Computed values

r2SCAN predicts that Ba2Sc3Sn2O2 (I4/mmm, #139) (remark: the magnetic order is undecided) has a total magnetic moment per atom of 0.12 μB per atom.

r2SCAN gives Ba3HfO5 (Amm2) a formation enthalpy of -3.26 eV/atom.

r²SCAN+rVV10 gives RhPdAuIn2 (Pmc21) a V/N of 16.9 Å³ per atom.

r2SCAN gives Pd2MnIn (Fm-3m, #225) a largest local moment of 4.22 μ_B, a J_s of 0.80 T and an absolute DOS spin polarization at E_F of 18 %. As measured, it has an ordered moment of 4.3 μB (powder, for Mn, neutron diffraction).

r²SCAN+rVV10 predicts that CsZr5N6 (P6_3/mmc, #194) has a density of 6.80 g/cc, an energy above the lowest-energy combination of other phases of 23 meV per atom, an E_coh of 6.71 eV/atom and a total DOS at the Fermi energy of 0.23 per eV per atom.

r2SCAN gives a neutral O vacancy in Ba6V3SbO16 (R3m) (O-rich) an E_f of 1.98 eV.

r²SCAN+rVV10 predicts that the (320) surface plane of InGaN2 (Pna2_1, #33) has a specific surface energy of 1.90 J/m^2.

r2SCAN gives the (110) surface of SrLaPSe (P4/mmm) an ionization potential (IP) of 3.75 eV.

PBEsol predicts that Ca6NiGe5 (P21/m) has a formation enthalpy of -0.62 eV/atom.

r2SCAN predicts that Pd4Pb (R-3m, #166) has a density of 12.75 g/cc, an energy above the lowest-energy combination of other phases of 15 meV per atom, an E_coh of 4.08 eV/atom and a total DOS at the Fermi energy of 0.69 per eV per atom.

r2SCAN gives the (010) surface of LaNiSn2 (Cmcm) (slab: large) an energy of hydrogen adsorption with the regularized-restored SCAN (r²SCAN) functional of -0.23 eV, an energy of adsorption of CO (r²SCAN meta-GGA) of -0.75 eV and a difference in adsorption energy (H minus CO) at the r2SCAN level of 0.51 eV.

r2SCAN gives FeCoB8 (Fdd2, #43) a formation enthalpy of -0.06 eV/atom.